Calculated properties

Crystal, Theory, Maximum atomic magnetic moment μ_max [μ_B], Magnetisation μ_0M [T], Absolute DOS spin polarization at E_F [%], measured
full-Heusler Mn2VAl, GGA-PBEsol, 1.29, 0.49, 92, "ordered moment 1.5 μB (for Mn, give or take 0.3, by neutron diffraction), saturation moment per atom 0.4575 μB (polycrystal, 5 K, SQUID VSM magnetisation)"